First-principles data

Q: What does HSE06 give for MgLa12In3 [P4/mmm]?
A: The electronic density of states near the Fermi level (within about 0.4 eV) is 1.065 states/eV per atom.

Q: What does PBEsol give for tetragonal Sc5SnBi4 [I4/m]?
A: The lowest q = 0 optical phonon frequency ν_opt (minus sign if imaginary) is 46.79 cm^-1.

Q: What does LDA give for B2 ScCo(1 1 0) surface (8.7 Å thick) (remark: doubtful)?
A: The net magnetization is 0.07 μB/atom.

Task: estimate the r2SCAN result for a neutral F interstitial in BaOsBiO6 [P312] (27-atom cell).
Answer: electronic density of states near the Fermi level (within about 0.4 eV) 0.286 states/eV per atom, spin polarization near EF 65.21 %, net μ_spin per cell 2 Bohr magnetons and maximum site-projected spin moment 0.390 Bohr magnetons

Task: estimate the r2SCAN result for monoclinic Y2InAlN4 [Pm].
Answer: lattice parameter a 5.477 Å, lattice parameter b 3.595 Å and lattice parameter c 6.271 Å

Q: What does HISS give for a neutral Sb-on-Ir antisite in LaIrSbO [P4/nmm] (32-atom cell)?
A: The electronic density of states near the Fermi level (within about 0.4 eV) is 0.164 states/eV per atom.

Q: What does optB88-vdW give for a neutral Mg vacancy in CaMg2Rh [Cmcm] (32-atom cell, from the pure elements) (remark: doubtful: it includes the strain energy of another functional's geometry)?
A: The formation energy is 1.66 eV.

Q: What does TM give for tetragonal Hf2Ir2CoNiGa2 [P-4m2]?
A: The net magnetization is 0.16 μB/atom.

Task: estimate the MS1 result for the (11-20) surface of GaAl3As2Sb2 [P3m1] (6.3 Å film) (remark: doubtful: it includes the strain energy of another functional's geometry).
Answer: surface energy per unit area 0.60 J/m²

Task: estimate the SG4 result for orthorhombic Ag2AsSe3(0 1 0) surface [Imm2] (18.0 Å thick) (remark: doubtful: it includes the strain energy of another functional's geometry).
Answer: surface energy per unit area 0.18 J/m²

Q: What does HSE06 give for the (101) surface of MgGa2Te4 [I-42m] (16.1 Å film)?
A: The theoretical direct gap Eg,dir is 1.781 eV.

Q: What does r2SCAN give for the neutral As self-interstitial (As_{i}) in triclinic La6P3As2Bi [P-1] (36-atom simulation cell)?
A: The largest displacement magnitude among host-lattice atoms is 3.043 Å.

Task: estimate the r2SCAN+rVV10 result for tetragonal CaCo2B2N [I4/mmm].
Answer: electronic density of states near the Fermi level (within about 0.2 eV) 0.474 states/eV per atom, spin polarization near EF -67.82 % and maximum site-projected spin moment 0.638 Bohr magnetons

Task: estimate the PBEsol result for a neutral Zn-on-Te antisite (ZnTe) in orthorhombic Cu2ZnGeS2Te2 [Fmm2] (32-atom supercell, referenced to the pure elements).
Answer: formation energy 1.31 eV

Task: estimate the PBEsol result for trigonal PbBi2O6 [P-31m].
Answer: elastic constant C44 37.32 GPa, ν (Hill average) 0.314, speed of sound (longitudinal, polycrystalline) 3.970 km/s, transverse elastic wave velocity in the polycrystal 2.069 km/s and Debye temperature ΘD from the average sound velocity 273.9 K

Q: What does HSE12s give for trigonal Nb3WCN3 [P3m1]?
A: The electronic density of states near the Fermi level (within about 0.2 eV) is 0.083 states/eV per atom.

Q: What does PBEsol give for the (100) surface of La4RuIr [Cmmm] (14.1 Å film)?
A: The electronic density of states near the Fermi level (within about 0.2 eV) is 0.698 states/eV per atom.

Task: estimate the DD-RSH-CAM result for Te substituting for Se in GaPSe4 [P-42c] (1 in 32).
Answer: theoretical maximum gap around the Fermi energy 2.603 eV and theoretical electronic gap between occupied and empty levels 2.603 eV

Task: estimate the HSE06 result for a (001)-oriented film of yttrium(III) oxide (Y2O3) (~13 Å thick).
Answer: electron affinity χ 1.27 eV

Q: What does HSE06 give for a neutral Zr-on-Ag antisite (ZrAg) in tetragonal Zr4PtAg [P4/mmm] (24-atom supercell, referenced to the pure elements) (remark: doubtful: it includes the strain energy of another functional's geometry)?
A: The formation energy is 1.28 eV.

Task: estimate the r2SCAN+rVV10 result for tetragonal Ti3NbRu4(1 1 0) surface [P4/mmm] (10.8 Å thick).
Answer: surface energy per unit area 2.91 J/m²

Task: estimate the r2SCAN+D3(BJ) result for a substitutional P impurity at the S site (PS) in tetragonal Ag2Bi2O2SSe [P4mm] (substituted fraction x = 1/4).
Answer: lattice parameter a 3.949 Å, lattice parameter c 9.311 Å, avg. dopant–NN distance (4 neighbors) 2.570 Å and relative change in volume per atom 0.242 %

Q: What does SevenNet-0 (machine-learned potential) give for a neutral vacancy on the Ta sublattice (VTa) in tetragonal TaPt [P4/nmm] (32-atom host supercell, Pt-rich regime)?
A: The formation energy is 1.09 eV.

Task: estimate the r2SCAN result for L12 CoNi3 [Pm-3m].
Answer: spin polarization near EF -80.38 % and maximum site-projected spin moment 1.982 Bohr magnetons
Measurements on CoNi3 (alloy, Fm-3m) find an ordered moment of 1.9 μB (for Co, neutron diffuse scattering).

Task: estimate the PBEsol+D3(BJ) result for the (11-20) face of rhombohedral magnesium nitride (Mg3N2) [R-3c] (5.4 Å thick).
Answer: electron affinity χ 2.68 eV

Q: What does PBEsol give for tetragonal TaNbC2 [I4_1/amd]?
A: The electronic density of states near the Fermi level (within about 0.2 eV) is 0.339 states/eV per atom.

Q: What does r2SCAN+SOC give for orthorhombic BaAsF(0 0 1) surface [Cmcm] (6.5 Å thick)?
A: The IP is 3.26 eV.

Task: estimate the r2SCAN result for Ga substituting for Zn in Zn2Si3O8 [C2/m] (1 in 6).
Answer: substitutional energy 1.85 eV

Q: What does PBEsol give for a (0001)-oriented film of Ni2AgIn2 (~10 Å thick, indexed on the ordered crystal's axes)?
A: The lattice parameter a is 4.300 Å, the avg. NN distance rNN is 2.560 Å and the out-of-plane distance between the outermost atoms is 8.924 Å.

Task: estimate the HSE06 result for Sn4SbAs2 [I-42m] (remark: doubtful: it includes the strain energy of another functional's geometry).
Answer: formation energy from the elements 0.02 eV/atom

Q: What does HSE06 give for tetragonal Zr5MoRh4(1 1 0) surface [P4/mmm] (9.3 Å thick) (remark: doubtful: it includes the strain energy of another functional's geometry)?
A: The surface energy per unit area is 1.72 J/m².

Task: estimate the N12 result for orthorhombic CaCu2Pd2Zn2 [Imm2].
Answer: formation energy from the elements -0.35 eV/atom